DFT results

Formula; Symmetry; System; Theory; Mean atomic volume [Å³/atom]; measured
orthorhombic ordered Hf₀.₇₅Ti₀.₂₅N; Pmmm; -; r2SCAN-L; 11.1; -
lonsdaleite silicon; -; (101̄0) biaxial strain, ε = +1.5%; PET-OMAD-S (machine-learned potential); 20.5; unstrained Si (Fd-3m): volume 20.02 Å³/atom (diffraction)